At the PBE level, Li2MnV3O8 (R3m) (at 4 GPa) shows a volume change of -2.854 %. At the PBE+D3 level, GaB5N4P2 (No. 38) (P = 4.5 GPa) shows a hole effective mass (harmonic mean over directions) of 0.360 m_e. At the PBEsol level, Li4SiO4 (P-1) shows an average volume per atom of 9.2 A^3/atom. According to PBE+D3(BJ), ordered MoS0.25Se1.75 (No. 6) has an average volume per atom of 19.4 A^3/atom. At the WC level, BaTiO3 (Pm-3m) (on the lattice of PbTiO3) (remark: doubtful) shows a hole effective mass (harmonic mean over directions) of 1.123 m_e. At the LDA level, TiS (No. 194) (+0.75% isotropic strain within the (0001) plane) shows a lowest zone-centre optic mode frequency (negative when imaginary) of 261.0 cm-1. At the PBE level, NiPt (No. 187) (at the lattice parameters of NiAg) shows an electronic density of states at the Fermi level N(E_F) of 1.936 states/eV per atom, a DOS spin polarization near E_F of -78.26 % and a maximum local spin moment of 0.824 μ_B. In experiments on unstrained Ni0.5Pt0.5 (alloy, Fm-3m), the ordered moment is 0.28 μB (for Ni, magnetic diffuse neutron scattering). According to MACE-MPA-0 (machine-learned potential), Mg4Zn3O7 (No. 166) (R-3m configuration, 14% heteroatomic pairs) has an average volume per atom of 9.9 A^3/atom. At the PBE level, ZrTaSi2 (No. 166) shows a density of electronic states g(E) within roughly 0.2 eV on either side of the Fermi level of 0.586 states/eV per atom, a mean magnitude of the group velocity on the Fermi surface of 4.244 10⁵ m/s, a G_H of 56.82 GPa, a Hill-averaged Young's modulus of 149.5 GPa, an elastic stiffness constant C11 of 212.2 GPa and an elastic stiffness constant C12 of 76.73 GPa. According to PET-MAD-S 1.6+D3(BJ) (machine-learned potential), ordered In0.6Ga0.4Sb (No. 8) (uniaxial strain ∥ [100]: +2.4%) has an average volume per atom of 32.3 A^3/atom. According to PBE, ordered Cd0.5Zn0.5Te (No. 156) (-0.8% isotropic strain within the (0001) plane) has an energy relative to the unstrained structure of 1.016 meV/atom and an average in-plane stress (tensile positive) of -0.616 GPa. At the PBEsol level, GaSbSeTe2 (Imm2) shows a density of electronic states g(E) within roughly 0.2 eV on either side of the Fermi level of 0.348 states/eV per atom. According to r2SCAN, a sheet of YCl3 has a conduction-band effective mass of 1.96 m_e. According to PET-OMat-S (machine-learned potential), ordered In0.75Ga0.25P0.75Sb0.25 (No. 25) has a bulk modulus B of 53 GPa. At the LDA level, InAgTi2O6 (I-42m) shows a conduction-band effective mass of 0.40 m_e. According to GW (G0W0@PBE), ScCuTe2 (P3m1) (+2% uniaxial strain along [11-20], other dimensions held) has a calculated band-gap energy of 0.99 eV. At the SevenNet-0 (machine-learned potential) level, ordered Sr0.5Ca0.5MnBi2 (No. 99) (remark: not the ground state) shows an E_f of -0.28 eV atom⁻¹. At the r2SCAN+rVV10 level, Ti3VC2N2 (No. 8) shows a calculated band-gap energy of 0.00 eV. According to PBE, ordered Hg0.75Cd0.25S0.5Te0.5 (No. 123) has a mass per unit volume of 8.363 g cm⁻³, a mean nearest-neighbour (NN) spacing of 2.866 angstrom, an a of 4.172 angstrom, a lattice constant c of 11.79 angstrom and an average distance from the Hg site to its 6 nearest neighbors of 2.973 angstrom. According to LAK, RuSi2 (No. 225) has an average volume per atom of 15.2 A^3/atom. At the PBEsol level, ordered Mg0.25Cd0.25Zn0.5S (No. 6) shows a mass per unit volume of 3.844 g cm⁻³, a mean nearest-neighbour (NN) spacing of 2.360 angstrom, an a of 6.761 angstrom, a b-axis length of 3.916 angstrom, a lattice constant c of 6.835 angstrom and an angle between the a and c axes of the conventional cell of 109.1 degrees. At the PBE level, a 2D sheet of ordered AlSe0.5S0.5 (ε_biax = +2% in plane) shows a CBM depth below vacuum of 3.94 eV. At the PBEsol level, PbSnSeTe (P4/mmm) (-3% biaxial strain in the (001) plane, other dimensions held) shows an energy relative to the unstrained structure of 27.24 meV/atom and an average in-plane stress (tensile positive) of -5.139 GPa. At the LDA level, Li2NaSb (No. 225) (at the lattice parameters of Li2NaBi) (remark: without LO-TO splitting) shows a maximum zone-center phonon frequency (no LO-TO splitting) of 284 cm-1.